Calculated properties

When orthorhombic CoNiGe2 (Pmc2_1, orthorhombic) is calculated with DFT (PBE), the atomic volume is 13.5 A^3/atom. We ran PET-OMat-S+D3(BJ) (machine-learned potential) on rhombohedral ordered Si0.5Ge2.5N4 (R-3m, rhombohedral) and found that its atomic volume is 9.7 A^3/atom. We ran DFT (PBEsol) on monoclinic ordered Cs0.75Rb1.25O (Cm, monoclinic) and found that its atomic volume is 32.5 A^3/atom. When rhombohedral Y4Hf3SnO14 (R-3m, rhombohedral) is calculated with DFT (PBEsol), the atomic volume is 12.8 A^3/atom. We ran DFT (PBE) on cubic Pd (Fm-3m, cubic) and found that its atomic volume is 15.3 A^3/atom. Experimentally, it has a volume of 14.75 Å³/atom (diffraction). When orthorhombic HfZrTiCN2 (Amm2, orthorhombic) is calculated with DFT (PBE), the atomic volume is 11.5 A^3/atom. We ran DFT (LDA) on β-Ge3N4 (P63/m) and found that its atomic volume is 11.9 A^3/atom. We ran PET-OMat-S (machine-learned potential) on rhombohedral TiSn3S8 (R-3m, rhombohedral) and found that its atomic volume is 23.4 A^3/atom.